PET-OMat-S (machine-learned potential) run on In2PAs [I-42d] finished: shear modulus (Hill average) = 28.94 GPa, Young's modulus (Hill average) = 73.35 GPa, elastic constant C11 = 77.87 GPa, elastic constant C12 = 39.73 GPa, elastic constant C13 = 39.85 GPa, elastic constant C33 = 78.02 GPa
DFT (PBE) run on Hg4CdS5 [I-4m2] (remark: without LO-TO splitting) finished: top optical phonon = 257 cm-1
DFT (r2SCAN) run on ThBaTe4 [C2/m], sulfur substituting for tellurium (next to 1 Te), 1 in every 24 substituted finished: lattice constant a = 16.32 Å, lattice constant b = 6.488 Å, lattice constant c = 10.48 Å, mean distance from the doped site to its nearest neighbour = 2.471 Å, change in volume per atom = -0.927 %
hybrid DFT (HSE06) run on AgScP2S6 [P-31c], 2D sheet, 1 layer thick finished: computed band gap = 3.09 eV
r2SCAN+rVV10 run on Co3NiSi2 [P21/m], (010) surface, 5.5 Å film (remark: doubtful: it includes the strain energy of another functional's geometry) finished: surface energy = 2.79 J/m2
HSE06@PBE run on InS [C2/m] finished: computed band gap = 1.40 eV; vs expt.: InS (β, orthorhombic, Pnnm): band gap 2.07 eV (indirect)
DFT (PBE) run on D023 ZrAl3 [I4/mmm], (100) surface, 10.0 Å film finished: work function = 3.96 eV; vs expt.: ZrAl3 (phase not stated): work function 3.31 eV (1400 K, approximate)
DFT (PBEsol) run on HfZrTaSe6, Sb substituting for Se (next to 2 Ta and 1 Zr) in a sheet, 1 in 18 finished: lattice constant a = 3.612 Å, lattice constant b = 18.84 Å, height between the outermost atoms = 3.587 Å, mean distance from the doped site to its 3 nearest neighbours = 2.838 Å, change in area per atom = -0.033 %
DFT (r2SCAN) run on MgO [Fm-3m] finished: computed band gap = 5.68 eV; vs expt.: band gap 7.8 eV
DFT (r2SCAN) run on TiZr2HfO8 [Cm] finished: computed widest gap near the Fermi level = 3.327 eV, computed gap between filled and empty levels = 3.327 eV
DFT (PBE) run on Si3C2Ge [I-4m2], nitrogen substituting for carbon, 1 in every 10 substituted finished: substitution energy = 0.06 eV
DFT (r2SCAN) run on HgS [P3_221] finished: computed widest gap near the Fermi level = 2.126 eV, computed gap between filled and empty levels = 2.126 eV; vs expt.: band gap 2.1 eV (cinnabar (alpha), direct)
PW91 run on GaInN2 [R3m], neutral missing nitrogen atom (next to 1 Ga and 3 In), 28-atom supercell, elemental reference states (remark: doubtful: it includes the strain energy of another functional's geometry) finished: defect formation energy = 1.03 eV
DFT (PBE) run on MoAl2W3N6 [Cm] finished: volume = 9.9 Å³/atom
DFT-LDA run on cubic Laves phase Ir2Y, neutral missing yttrium atom, Ir-rich environment, 24 atoms per supercell (remark: doubtful: it includes the strain energy of another functional's geometry) finished: defect formation energy = 2.38 eV
DFT (PBEsol) run on AlGaAs2 [P3m1], zinc substituting for gallium (site 2 of 3), 1 in every 9 substituted finished: lattice constant a = 3.988 Å, lattice constant c = 19.82 Å, mean distance from the doped site to its 4 nearest neighbours = 2.440 Å, change in volume per atom = -0.224 %
rVV10 run on Cu2SO4 [Fddd], 2D sheet, 1 layer thick finished: hole mass (harmonic mean over directions) = 2.206 m_e
DFT (PBE) run on Sn2GeSb6Se6Te6, 2D sheet finished: mean electron mass = 0.10 m_e
DFT (PBEsol) run on Ga2Nb3 [P4/mbm], neutral missing niobium atom (6-fold site), supercell of 30 atoms finished: density of states within about 0.4 eV of the Fermi level = 0.538 states/eV per atom
AM05 run on Li3CrO4 [Pmn21], F substituting for O (site 2 of 3), 6.25% F finished: largest spin moment on one atom = 1.656 μB
PBE+D3(BJ) run on ZrCl4 [P2/c] finished: energy of formation = -1.94 eV/atom; vs expt.: formation enthalpy -981 kJ/mol (298 K)
MACE-MPA-0 (machine-learned potential) run on AuCo [P4/mmm] finished: energy of mixing from Au and Co in the Fm-3m structure = 270.5 meV/atom
DFT (PBE) run on GeBiSbTe4, neutral Ge vacancy in a sheet, 28-atom cell, from the pure elements finished: defect formation energy = 1.61 eV
hybrid DFT (HSE06) run on CrSBr [Pmmn], 2D sheet, 2-layer finished: computed band gap = 1.83 eV; vs expt.: CrSBr (Pmmn): optical gap 1.33 eV (film, 3 layers, 4 K, micro-photoluminescence)
DFT (r2SCAN) run on Al4P2AsSb [R3m], neutral arsenic antisite on the aluminum site (next to 4 P), supercell of 32 atoms finished: mean outward shift of the defect site's first shell of neighbours = 0.108 Å, largest shift of a host atom = 0.150 Å
DFT (PBEsol) run on VTi4CN4 [Immm] finished: density of states within about 0.2 eV of the Fermi level = 0.451 states/eV per atom
rev-vdW-DF2 run on PtTiSe2Te2, bismuth substituting for tellurium (next to 3 Ti) in a sheet, 1 in every 8 substituted (remark: doubtful) finished: work function = 5.00 eV
DFT (PBEsol) run on half-Heusler CoVSb, tantalum substituting for vanadium, 1 in every 8 substituted finished: lattice constant a = 5.772 Å, mean distance from the doped site to its 4 nearest neighbours = 2.470 Å, change in volume per atom = 1.335 %
PBEsol+D3(BJ) run on covellite CuS finished: density of states within about 0.4 eV of the Fermi level = 0.308 states/eV per atom
DFT (PBEsol) run on TiSi3C4 [P3m1], neutral missing carbon atom (site 3 of 4), supercell of 32 atoms finished: mean outward shift of the defect site's first shell of neighbours = 0.055 Å, largest shift of a host atom = 0.084 Å
vdW-DF-C09 run on (010)-oriented Ti2SiGe surface [Cmmm], thickness t = 8.6 Å (remark: doubtful: it includes the strain energy of another functional's geometry) finished: surface energy = 1.46 J/m2
DFT (r2SCAN) run on (10-10)-oriented 4H-ZnS surface [P6_3mc], thickness t = 6.7 Å finished: ionization energy = 6.19 eV; vs expt.: ZnS (phase not stated): ionisation energy 7.5 eV (photothreshold)